CoNi3Al2 (space group P4mm)
functional: LDA
density of electronic states g(E) within roughly 0.4 eV on either side of the Fermi level: 1.186 states/eV per atom
max. atomic spin moment ms: 0.000 Bohr magnetons

SnGe2SiSe4S4 (space group P2)
functional: PBEsol
shear sound speed (polycrystalline): 1.743 km/s
elastic Debye temperature θD: 194.6 K

Na2In2GeSe6 (space group Cc), neutral Se monovacancy (site 2 of 6), 44-atom supercell, elemental reference states
functional: HSE06
defect formation energy: 1.31 eV

Th3P4-type La3Te4, Br-for-Te substitution, 1 out of 16
functional: r2SCAN+SOC
density of electronic states g(E) within roughly 0.4 eV on either side of the Fermi level: 0.729 states/eV per atom

B5P2As2Sb (space group R3m)
functional: r2SCANh
computed largest spacing between adjacent energy levels near the Fermi level: 0.936 eV
computed HOMO-LUMO energy gap ΔEHL: 0.936 eV

ScPtSn (space group F-43m), (110) surface, 11.2 Å film
functional: HSE06
computed VBM–CBM gap: 0.00 eV

Al5P2AsSb2 (space group R3m)
functional: MACE-MPA-0 (machine-learned potential)
remark: without LO-TO splitting
highest phonon wavenumber at q = 0 (without LO–TO splitting): 422 cm^-1

MgPbSnSe3 (space group P3m1), Li substituting for Sn, 1 in 4
functional: mBJ
computed largest spacing between adjacent energy levels near the Fermi level: 0.726 eV
computed HOMO-LUMO energy gap ΔEHL: 0.000 eV

Ba2BiTaO6 (space group R-3)
functional: r2SCAN+rVV10
computed largest spacing between adjacent energy levels near the Fermi level: 2.868 eV
computed HOMO-LUMO energy gap ΔEHL: 2.868 eV
measured: Ba2BiTaO6 (R-3): band gap = 3.2 eV (film, 40 nm, optical absorption)

Ti3Rh6SnGe2 (space group Immm)
functional: HSE12
V/N: 14.3 Å³ per atom

HfTe (11-20) (space group P-6m2), 5.5 Å thick film
functional: PBEsol
surface energy: 1.06 J m-2

Sr5Ga2Sn (space group Fmmm), neutral Ga monovacancy, 32-atom supercell, elemental reference states
functional: PET-OMat-S (machine-learned potential)
defect formation energy: 1.23 eV

Sn2CdSeTe2 (space group C2)
functional: HSE06
density of electronic states g(E) within roughly 0.4 eV on either side of the Fermi level: 0.122 states/eV per atom

Hf2Co3Al (10-10) (space group P63/mmc), 13.0 Å thick film
functional: HSE06
computed VBM–CBM gap: 0.00 eV

Ca2RhIr3Sn4 (space group P-4m2)
functional: r2SCAN+SOC
density of electronic states g(E) within roughly 0.4 eV on either side of the Fermi level: 0.466 states/eV per atom

Ti3Zn2N (space group P4132), neutral H interstitial, 24-atom cell, from the pure elements
functional: rev-vdW-DF2
remark: doubtful: it includes the strain energy of another functional's geometry
defect formation energy: -0.30 eV